Simulation summary

We ran DFT-r2SCAN on the (001) facet of YLa$_4$Se$_5$ in No. 87 (slab thickness = 9.0 Å) and found that its computed VBM–CBM gap is 0.00 eV. We ran SCAN+rVV10 on BaAu2AgGa in I-4m2 and found that its computed VBM–CBM gap is 0.00 eV. We ran DFT-HSE06 on the (110) facet of AuCd-type PtMo (slab thickness = 4.6 Å) and found that its computed VBM–CBM gap is 0.00 eV. We ran DFT-HSE06 on the (101) surface of ZrNbN in P4/nmm (9.1 Å film) and found that its computed VBM–CBM gap is 0.00 eV. When the (010) facet of Ni$_2$Zr$_3$Si$_4$ in No. 12 (slab thickness = 7.8 Å) is calculated with r2SCAN+rVV10, the computed VBM–CBM gap is 0.00 eV. When AlSiP$_3$ in No. 62 is calculated with DFT-r2SCAN, the computed VBM–CBM gap is 0.52 eV. We ran DFT-HSE06 on the (11$\bar{2}$0) facet of VLa$_2$MgO$_6$ in No. 148 (slab thickness = 5.5 Å) and found that its computed VBM–CBM gap is 3.11 eV. When the (010) facet of Ga$_2$Sr$_2$Ge in No. 12 (slab thickness = 4.2 Å) is calculated with DFT-HSE06, the computed VBM–CBM gap is 0.00 eV. We ran TPSSh on chalcopyrite CdGeP2 in I-42d and found that its computed VBM–CBM gap is 1.58 eV. Experiment gives CdGeP2 (I-42d) a band gap of 1.8 eV. We ran DFT-HSE06 on the (11$\bar{2}$0) facet of Hf$_2$CSe MAX phase (slab thickness = 6.8 Å) and found that its computed VBM–CBM gap is 0.00 eV. When Mo$_6$V in No. 166 is calculated with HISS, the computed VBM–CBM gap is 0.00 eV. We ran HSE12s on the (11$\bar{2}$0) facet of AlCu$_2$Ca in No. 160 (slab thickness = 6.3 Å) and found that its computed VBM–CBM gap is 0.00 eV. When Bi$_2$PtRbCs in No. 63 is calculated with GW (G0W0 from r2SCAN), the computed VBM–CBM gap is 0.84 eV. When the (11-20) surface of SrAuP in P63/mmc (4.3 Å film) is calculated with DFT-HSE06, the computed VBM–CBM gap is 1.33 eV. When CoSrO$_6$At in No. 149 is calculated with HISS+SOC, the computed VBM–CBM gap is 3.57 eV. When HgCu$_2$GeTe$_3$S in No. 8 is calculated with DFT-HSE06, the computed VBM–CBM gap is 0.39 eV. We ran DFT-HSE06 on the (10$\bar{1}$0) facet of Al$_2$GaScO$_6$ in No. 164 (slab thickness = 5.4 Å) and found that its computed VBM–CBM gap is 3.87 eV. We ran HSE06+D3 on a sheet of InGaSeTe in P63mc (1 layer) and found that its computed VBM–CBM gap is 2.41 eV. When the (101) facet of Au$_4$VHf in No. 123 (slab thickness = 6.4 Å) is calculated with DFT-r2SCAN, the computed VBM–CBM gap is 0.00 eV. We ran DFT-PBEsol on the (010) facet of ZnCd$_2$SeTe$_2$ in No. 8 (slab thickness = 4.4 Å) and found that its computed VBM–CBM gap is 2.07 eV. When NiCoPdFeMn$_2$ in No. 107 is calculated with DFT-PBEsol, the computed VBM–CBM gap is 0.00 eV. We ran optPBE-vdW on Sc$_2$GeN in No. 194 and found that its computed VBM–CBM gap is 0.00 eV. When a thin (10$\bar{1}$0)-oriented layer of SnTi$_6$Sb$_2$ (approximately 12 Å thick, indexed in the ordered unit cell, with Ta on the outermost Ti sites) is calculated with DFT-HSE06, the computed VBM–CBM gap is 0.00 eV. When the (001) facet of MoTi$_2$C$_3$ in No. 62 (slab thickness = 13.7 Å) is calculated with DFT (LDA), the computed VBM–CBM gap is 0.00 eV.